{"compound": "BaCaGe", "space_group": "Pnma, No. 62", "system": "(100) surface, 17.0-Å-thick slab", "method": "r²SCAN", "ionization potential [eV]": 3.67}
{"compound": "PdPt3S8", "space_group": "R-3m, No. 166", "system": "2D slab, 1L", "method": "r2SCAN+D3(BJ)", "ionization potential [eV]": 6.60}
{"compound": "Cd4HgSe5", "space_group": "R3m, No. 160", "system": "(11-20) surface, 6.5-Å-thick slab", "method": "PBEsol", "ionization potential [eV]": 5.54}
{"compound": "ZrSe2", "space_group": "R-3m", "system": "sheet, 3 layers", "method": "rVV10", "ionization potential [eV]": 5.71, "experiment": "ZrSe2 (P-3m1): ionisation energy 6.12 eV (single crystal, (001) face, photoemission)"}
{"compound": "AlAsInSb", "space_group": "Pmn2_1, No. 31", "system": "(110) surface, 3.7-Å-thick slab", "method": "SCAN+rVV10", "ionization potential [eV]": 5.40}
{"compound": "SiSn", "space_group": "I2_13, No. 199", "system": "(001) surface, 7.1-Å-thick slab passivated with hydrogen", "method": "r2SCAN+SOC", "ionization potential [eV]": 4.27}
{"compound": "S3SeSn2", "space_group": "Cm, No. 8", "system": "2D slab, 1L", "method": "r2SCAN+D3(BJ)", "remark": "doubtful", "ionization potential [eV]": 6.74}
{"compound": "Cd3Mg2S3Se2", "space_group": "Imm2, No. 44", "system": "(100) surface, 8.3-Å-thick slab", "method": "vdW-DF-cx", "ionization potential [eV]": 5.95}
{"compound": "AlIn2P3", "space_group": "Cmc2_1, No. 36", "system": "(110) surface, 8.0-Å-thick slab", "method": "HSE06", "ionization potential [eV]": 5.99}
{"compound": "BiMgRb", "space_group": "P4/nmm, No. 129", "system": "(100) surface, 7.4-Å-thick slab", "method": "HISS", "ionization potential [eV]": 3.76}
{"compound": "K2NiF4-type dicalcium silicate", "space_group": "I4/mmm, No. 139", "system": "(100) surface, 3.6-Å-thick slab", "method": "PBEsol", "ionization potential [eV]": 4.49}
{"compound": "LiBeAs", "space_group": "P63mc", "system": "(11-20) surface, 5.8 Å film", "method": "PBEsol", "ionization potential [eV]": 4.48}
{"compound": "SnGe4S2Te3", "space_group": "R3m", "system": "(11-20) surface, 4.1 Å film", "method": "HSE06", "ionization potential [eV]": 5.22}
{"compound": "Cd3Mg2S5", "space_group": "Imm2, No. 44", "system": "(100) surface, 8.1-Å-thick slab", "method": "PBEsol", "ionization potential [eV]": 6.23}
{"compound": "As2Te2TiZr", "space_group": "Imm2, No. 44", "system": "(100) surface, 3.6-Å-thick slab", "method": "PBEsol", "ionization potential [eV]": 4.54}
{"compound": "AsHgP", "space_group": "R3m, No. 160", "system": "(11-20) surface, 7.0-Å-thick slab", "method": "r²SCAN", "ionization potential [eV]": 4.78}
{"compound": "AsCaLi", "space_group": "Pnma, No. 62", "system": "(001) surface, 11.8-Å-thick slab", "method": "MS0", "ionization potential [eV]": 2.71}
{"compound": "Al2GeMgN4", "space_group": "I-42m, No. 121", "system": "(100) surface, 11.3-Å-thick slab", "method": "r²SCAN", "ionization potential [eV]": 6.14}
{"compound": "CdHK2Sb", "space_group": "P2_1/m, No. 11", "system": "(100) surface, 21.2-Å-thick slab", "method": "HSE06", "ionization potential [eV]": 2.20}
{"compound": "ZnGaSnSb3", "space_group": "Imm2", "system": "(010) surface, 8.9 Å film", "method": "r²SCAN", "ionization potential [eV]": 4.65}
{"compound": "BiO3Sc", "space_group": "P2_1/c, No. 14", "system": "(001) surface, 11.3-Å-thick slab", "method": "r²SCAN", "ionization potential [eV]": 5.66}
{"compound": "MoS2Te2W", "space_group": "Pm, No. 6", "system": "2D slab, 1L", "method": "r2SCAN+D3(BJ)", "remark": "doubtful", "ionization potential [eV]": 5.95}
{"compound": "Cu2Se3Te", "space_group": "Cc, No. 9", "system": "(010) surface, 17.1-Å-thick slab", "method": "PBEsol", "ionization potential [eV]": 4.67}
{"compound": "Ba2NbO6Tb", "space_group": "I4/m, No. 87", "system": "(100) surface, 5.9-Å-thick slab", "method": "HSE06", "ionization potential [eV]": 4.86}